When rocksalt MgS is calculated with GW (G0W0 from PBE), the computed bandgap is 4.27 eV.
We ran PBE+D3(BJ) on BiBaS2Br (space group I4mm) and found that its computed bandgap is 0.00 eV.
Experiment gives K3Sb (P63/mmc) a band gap of 1.1 eV (hexagonal, n-type photocathode). When hexagonal K3Sb is calculated with WC, the computed bandgap is 0.42 eV.
Experimentally, ZnSe (F-43m) has a band gap of 2.71 eV (zincblende, 300 K). We ran PBE+D3(BJ) on zinc selenide (ZnSe) and found that its computed bandgap is 1.30 eV.
When niobium titanium carbide (NbTi3C4) (space group Pmmm) is calculated with r²SCAN+rVV10, the computed bandgap is 0.00 eV.
When LuSnPBr (space group R3m) (-1.5% uniaxial strain along [0001]) is calculated with DFT (LDA), the computed bandgap is 0.00 eV.
Measurements on BaLi2SnSe4 (I-42m) find a band gap of 2.18 eV (powder). We ran DFT (r2SCAN) on barium lithium tin selenide (BaLi2SnSe4) (space group I-42m) and found that its computed bandgap is 1.96 eV.
When niobium tungsten molybdenum sulfide (Nb2WMoS8) (space group Pmm2) (biaxial ε∥ = -1%, (010) plane) is calculated with optB88-vdW, the computed bandgap is 0.00 eV.
We ran DFT (LDA) on tungsten molybdenum telluride (WMo3Te8) (space group Pm) (P = 4 GPa) and found that its computed bandgap is 0.00 eV.
When gallium aluminum phosphide (GaAl4P5) (space group Imm2) (+1% axial strain along [010] at fixed cross-section) is calculated with DFT (PBE), the computed bandgap is 1.60 eV.
When a 2D sheet of In2SeS (biaxial in-plane strain ε = +1%) is calculated with HSE03, the computed bandgap is 2.01 eV.
Experiment gives unstrained Si3N4 (amorphous) a band gap of 5.0 eV (298 K). We ran hybrid DFT (HSE06) on beta-Si3N4 ((0001) in-plane biaxial strain of +2.4%, no out-of-plane cell relaxation) and found that its computed bandgap is 5.69 eV.
When GeBrI (space group P3m1) (on the lattice of SnBrI) is calculated with LAK, the computed bandgap is 2.16 eV.
We ran DFT (PBE) on Ga3PSb2 (space group Imm2) and found that its computed bandgap is 0.18 eV.
We ran DFT (r2SCAN) on NiAs-type NiTe (space group P63/mmc) (-2% uniaxial strain along [0001]) and found that its computed bandgap is 0.00 eV.
We ran MS2 on a sheet of NbWS2Te2 (-1% biaxial strain in its plane) and found that its computed bandgap is 0.00 eV.
When B2NP (space group P3m1) is calculated with r²SCAN+D3(BJ), the computed bandgap is 0.00 eV.
When LiKH2O2 (space group Pm) is calculated with HSE06@PBE, the computed bandgap is 4.78 eV.
When Zr2NbV2Re (space group C2/m) is calculated with MS2, the computed bandgap is 0.00 eV.
We ran HSEsol on GaBSb2 (space group P3m1) and found that its computed bandgap is 0.00 eV.
In experiments on Al2O3 (phase not stated), the band gap is 9.0 eV (bulk). When bixbyite Al2O3 is calculated with DFT (PBEsol), the computed bandgap is 5.31 eV.
We ran HSE06@PBE on a 2D sheet of GeSe and found that its computed bandgap is 1.26 eV.
As measured, unstrained Pt0.5Ni0.5 (alloy, disordered fcc, Fm-3m) has a band gap of 0 eV (a metal, no gap). When intermetallic NiPt (space group R-3m) (in the NiCu lattice) is calculated with WC, the computed bandgap is 0.00 eV.
When unstrained Na2PdC2 (P-3m1) is measured, the smallest direct gap is 2.09 eV (powder, diffuse reflectance). When sodium palladium carbide (Na2PdC2) (space group P-3m1) (biaxial ε∥ = -2%, (0001) plane) is calculated with DFT (PBE), the computed bandgap is 0.86 eV.
We ran PW91 on InGa2N3 (space group P3m1) (+2.25% shear strain between [11-20] and [0001]) and found that its computed bandgap is 0.41 eV.
When TaWSe3Te (space group P3m1) is calculated with DFT (PBE), the computed bandgap is 0.00 eV.
We ran DFT (PBEsol) on chromium tungsten boride (CrWB2) (space group Amm2) ((100) in-plane biaxial strain of +2.4%, no out-of-plane cell relaxation) and found that its computed bandgap is 0.00 eV.
We ran DFT (PBE) on yttrium gallium nitride (YGaN2) (space group P-4m2) and found that its computed bandgap is 0.39 eV.
When magnesium zinc oxide (MgZn5O6) (space group P3m1) is calculated with PBE0@PBE, the computed bandgap is 3.41 eV.
When barium manganese oxide (BaMnO3) (space group R3m) (biaxial ε∥ = +1.5%, (0001) plane) is calculated with optB88-vdW, the computed bandgap is 1.35 eV.
We ran PBE0 on indium scandium nitride (InScN2) (space group P3m1) ((0001) in-plane biaxial strain of +2%, no out-of-plane cell relaxation) and found that its computed bandgap is 3.02 eV.
We ran hybrid DFT (HSE06) on yttrium aluminum nitride (YAlN2) (space group P3m1) and found that its computed bandgap is 2.92 eV.